compound; space group; theory; formation energy [eV/atom]; lab value
ZrGeTe₄; Cmc2₁; PBE; -0.52; -
Sr2SnSe5; P21212; r2SCANh; -1.40; -
AlB2-type ZrB2; P6/mmm; revPBE+D3; -1.15; formation enthalpy = -1.119 eV/atom (298 K)
SnMgSrSe₄; Fdd2; r2SCAN; -1.29; -
wolframite-type magnesium tungsten oxide; -; PBE+D3; -2.47; formation enthalpy = -1515.1 kJ/mol (298 K)
Ti2AlC MAX phase; P63/mmc; optB88-vdW; -0.76; -
Ga₄Pb₄GeS₁₂; P4̄2₁c; optB86b-vdW; -0.64; -
3C-silicon carbide; -; LAK; -0.21; formation enthalpy = -65.3 kJ/mol (β, cubic, 298 K)
InZr₂C MAX phase; P6₃/mmc; HSE06+D3; -0.89; -
Sr2Co2O5; Ima2; BLYP; -1.94; -
terbium iron garnet; Ia3̄d; rVV10; -2.36; -
orthorhombic gadolinium scandate; -; r2SCAN; -3.81; -
gamma′-tetrairon nitride; Pm3̄m; LAK; 0.00; formation enthalpy = -2.5 kcal/mol (298 K)
zinc blende gallium antimonide; F4̄3m; HSE06; -0.24; formation enthalpy = -0.217 eV per atom
A15 AlMo₃; Pm3̄n; HSEsol; -0.25; -
ZrLa₂S₅; Pnma; PBE; -2.00; -
GaSm₄SbS₉; Aea2; PBE+D3; -1.65; -
copper indium telluride; I4̄2d; revPBE+D3; -0.11; formation enthalpy = -107.1 kJ/mol
Ca3ZrSi2O9; P21/c; r2SCANh; -3.42; -
tetragonal thallium monosulfide; I4/mcm; revPBE+D3; -0.27; formation enthalpy = -52.72 kJ/mol (298 K)
V2CAs; P63/mmc; HSE06; -0.64; -
Gd-211 (Gd211); -; PBE0; -2.77; -
spinel LiTi2O4; Fd-3m; rVV10; -3.04; -
scheelite-type strontium molybdate; -; vdW-DF2; -2.95; formation enthalpy = -1561.1 kJ/mol (298 K)
mercury chromium selenide; Fd3̄m; PBE; -0.45; -
V₂CuS₄; Fd3̄m; r2SCAN+D3; -0.99; -
Bi₂SrO₆; P3̄1m; revPBE; -1.23; -
cadmium silicon phosphide chalcopyrite; -; HSE06; -0.27; formation enthalpy = -108.8 kJ/mol
potassium wolframate; C2/m; rVV10; -2.37; formation enthalpy = -1582 kJ/mol, or -2.342 eV/atom (298.15 K, assessed thermochemical value)
chromium(II) orthosilicate; Fddd; B3LYP; -2.47; -
Sn₃Ce; Pm3̄m; PBE0; -0.58; formation enthalpy = -234.4 kJ/mol (powder, direct calorimetry)
tetragonal diiron boride; I4/mcm; AM05; -0.38; formation enthalpy = -0.245 eV/atom